With rVV10, we obtain for Zr₃S₃SeTe₂ (Cm) (biaxially strained by +3% in the (001) plane) (remark: without LO-TO splitting) a top zone-centre optical mode of 303 1/cm.

Calculations on MgSb₂F₈ (C2/m) with r2SCAN+D3(BJ) yield an atomic volume of 14 Å³ per atom.

With PBEsol, we obtain for SrBaAl₂ (Amm2) a heat of formation of -0.1 eV/atom.

With HSE06, we obtain for A15 Mo3Al (Pm-3n) a heat of formation of -0.2 eV/atom.

Calculations on BaZnGa2Al (I-4m2) with SevenNet-0 (machine-learned potential) yield a lowest optical-branch frequency at the BZ center (negative for an imaginary mode) of 41.11 1/cm.

With PET-OMat-S+D3(BJ) (machine-learned potential), we obtain for Y2Cl2I3Br (P1) a lowest optical-branch frequency at the BZ center (negative for an imaginary mode) of 35.63 1/cm.

With SevenNet-0 (machine-learned potential), we obtain for TlHPbF₆ (P1) an atomic volume of 18 Å³ per atom.

Calculations on 2H-WSe₂ (biaxially strained by +1.5% in the (0001) plane) with PET-OMat-S+D3(BJ) (machine-learned potential) yield an atomic volume of 20 Å³ per atom. Experiment gives unstrained WSe2 (P63/mmc) a volume of 20.26 Å³/atom (diffraction).